1. Fe2P-type Pd2Ge: MS2 cell length a 6.685 Å, length of lattice vector c 3.411 Å [experiment: a = 6.712, c = 3.408 Å (Fe2P type)]
2. orthoferrite YbFeO3 in Pnma: r2SCAN+U cell length a 5.562 Å, unit-cell edge length b 7.579 Å, length of lattice vector c 5.237 Å [experiment: a = 5.557, b = 7.57, c = 5.231 Å (powder XRD, on the paper's own axes)]
3. Tl4PbTe3 in I4/mcm: SCAN cell length a 8.895 Å, length of lattice vector c 13.260 Å [experiment: a = 8.841 Å (tetragonal)]
4. SbAs in R3m: r2SCAN-L cell length a 4.042 Å, length of lattice vector c 11.837 Å [experiment: a = 4.066, c = 10.889 Å (single crystal, 295 K, single-crystal X-ray diffraction)]
5. rocksalt ZrN: HSE06 hybrid DFT cell length a 4.561 Å [experiment: a = 4.61 Å (rock salt)]
6. NaB3O5 in P21/c: BLYP cell length a 9.337 Å, unit-cell edge length b 11.182 Å, length of lattice vector c 12.300 Å, beta 91.62 degrees
7. Tl in P63/mmc: r2SCAN+D3 cell length a 3.501 Å, length of lattice vector c 5.522 Å [experiment: a = 3.45, c = 5.51 Å (hcp, 298 K)]
8. Ca2N in R-3m: BEEF-vdW cell length a 3.617 Å, length of lattice vector c 19.267 Å [experiment: a = 3.627, c = 18.972 Å (298 K, diffraction)]
9. Bi4O3(BO3)2 in P21/c: RPBE (remark: it relaxed far from the starting structure) cell length a 11.561 Å, unit-cell edge length b 6.937 Å, length of lattice vector c 11.616 Å, beta 90.28 degrees
10. Pb3O4 in P42/mbc: DFT (PBEsol) cell length a 8.844 Å, length of lattice vector c 6.679 Å [experiment: a = 8.806, c = 6.564 Å (tetragonal)]
11. A15 Ti3Ir: rVV10 cell length a 5.040 Å [experiment: a = 5.009 Å (diffraction)]
12. CoP3 in Im-3: BEEF-vdW cell length a 7.743 Å [experiment: a = 7.707 Å (skutterudite, 298 K)]